SiSn (P-6m2), -1% biaxial strain in the (0001) plane / r²SCAN / perpendicular strain ε⊥ along the (0001) normal: 0.323 %
At2 Cl2 Cs2 Pb1 (I4/mmm), +1% uniaxial strain along [110] / PBEsol / strain energy per atom: 0.283 meV atom⁻¹ / uniaxial normal stress (compression negative): 0.207 GPa
S1 Se5 Zn6 (P31m) / PBEsol / longitudinal wave velocity of the polycrystalline aggregate: 4.499 km s⁻¹ / aggregate shear-wave velocity VS: 2.354 km s⁻¹ / elastic Debye temperature θD: 280.3 K
Ba1 Cu2 P4 (I4/mmm) / HSE06 / V/N: 19.1 A^3/atom
KLi2F3 (Immm), -1.6% biaxial strain in the (010) plane / rSCAN / calculated bandgap: 8.12 eV
SnZnSeTe (Pm) / HSE06 / aggregate shear-wave velocity VS: 1.565 km s⁻¹ / elastic Debye temperature θD: 164.0 K
Bi3SbS4Te2 (Cm) / GAM / calculated bandgap: 0.66 eV
Tl3VSeS3 (R3m) / vdW-DF2 (remark: doubtful) / hole effective mass mh* harmonically averaged over directions: 0.941 m_e
Al1 La1 Zn3 (I4mm) / PBEsol / ρλ perpendicular to the c-axis: 13.52 10⁻¹⁶ Ω m² / ρλ figure of merit for c-axis transport: 12.45 10⁻¹⁶ Ω m² / Poisson's ratio νH in the Hill approximation: 0.264 / longitudinal wave velocity of the polycrystalline aggregate: 4.680 km s⁻¹ / aggregate shear-wave velocity VS: 2.650 km s⁻¹ / elastic Debye temperature θD: 327.6 K
Au2 In2 Sb1 Sn1 (R3m) / PET-OMAD-S (machine-learned potential) / ΔHf: -0.15 eV/atom
Rh1 Te1 Y1 (F-43m) / PBEsol / lowest ω_opt(Γ) (< 0 if imaginary): 145.9 cm-1 / directionally averaged lattice thermal conductivity κL at room temperature: 8.105 W/(m K) / mean κ_lat of the monoisotopic crystal at room temperature: 8.258 W/(m K)
Ba1 Cu1 Ge2 Si1 (I4mm) / PET-OMat-S (machine-learned potential) (remark: without LO-TO splitting) / highest Γ-point phonon frequency: 274 cm-1
Co2 Fe3 Ni1 (Cmmm) / EAM (force field) (remark: doubtful: it relaxed to a cell whose proportions differ from the given one's by over 8%) / lowest ω_opt(Γ) (< 0 if imaginary): 62.56 cm-1
Cu1 Sn1 Ta6 (Pm-3) / PBEsol (remark: without LO-TO splitting) / highest Γ-point phonon frequency: 220 cm-1
Al8 Co1 Cr2 Fe1 (I4/mmm) / PET-OMat-S (machine-learned potential) (remark: not the ground state) / lowest ω_opt(Γ) (< 0 if imaginary): 125.6 cm-1
Cd3 Hg1 S2 Se2 (R3m) / HSE06 / lowest ω_opt(Γ) (< 0 if imaginary): 25.81 cm-1
Mo2 Nb2 S1 Se7 (P3m1) / HISS / calculated bandgap: 0.00 eV
Au1 Hf1 Zn2 (F-43m) / optB86b-vdW / ΔHf: -0.30 eV/atom
RuGa2 (I4/mmm), on the lattice of RuAl2 / r²SCAN / avg. NN distance rNN: 2.597 Å / ⟨d⟩ from the Ga site to its 14 NNs: 2.793 Å
Cu1 Mg3 Pd2 (P4/mmm) / PET-OMAD-S (machine-learned potential) / bulk modulus B: 87 GPa
Ga1 La4 Zn3 (R-3m) / optB88-vdW (remark: doubtful: it includes the strain energy of another functional's geometry) / ΔHf: -0.42 eV/atom
hexagonal CdSe, at 4 GPa / PBEsol / polycrystalline shear modulus in the Voigt-Reuss-Hill approximation: 11.59 GPa / VRH Young's modulus: 32.97 GPa / C11: 85.88 GPa / C12: 66.14 GPa / C13: 57.87 GPa; vs observed: CdSe (P63mc): C13 39.3 GPa (at room temperature, on a single crystal); CdSe (P63mc) at ambient pressure: shear modulus 15.29 GPa (polycrystal, 295 K, from pulse-echo speeds of sound), Young's modulus 50 GPa; CdSe (hexagonal, P63mc) at ambient pressure: C11 74.1 GPa (single crystal, 298 K); CdSe (wurtzite, P63mc) at ambient pressure: C12 46.09 GPa (single crystal, 298 K, adiabatic)
ordered Sn0.25Si0.75 (P2/m) / HSE06 / calculated bandgap: 0.25 eV
SbNO (Cc), +0.5% biaxial strain in the (001) plane / r²SCAN / lowest ω_opt(Γ) (< 0 if imaginary): 132.7 cm-1 / ⟨ε∞⟩: 3.895 / direction-averaged n(0): 1.974
defect chalcopyrite CdAl2S4 / HSE06 / calculated minimum vertical band gap: 3.999 eV; vs observed: band gap 4.2 eV (tetragonal, approximate)
Ca1 Ge2 O5 (P-1) / r2SCAN+D3(BJ) / ⟨ε∞⟩: 3.545 / direction-averaged n(0): 1.883
Na2LaBiTe3S (Pm) / PBEsol / bulk modulus B: 30 GPa
NbCd3 (Pm-3m) / PBEsol+DMFT / largest lasting magnetic moment of any d shell in the paramagnetic regime: 0.263 μ_B / largest instantaneous d-shell moment m_inst: 1.877 μ_B / QP mass enhancement: 1.212
Be1 Hg4 S4 Se1 (R3m) / mBEEF / hole effective mass mh* harmonically averaged over directions: 0.142 m_e
MgLi2SiTe4 (I-42m) / r²SCAN / V/N: 30.4 A^3/atom
Cd4 Hg1 Te6 Zn1 (P3m1) / r²SCAN / V/N: 34.2 A^3/atom
orthorhombic NiGe (Pnma), -2% uniaxial strain along [001] / PBEsol / V/N: 13.0 A^3/atom; vs observed: unstrained NiGe (Pnma): volume 13.40 Å³/atom (diffraction)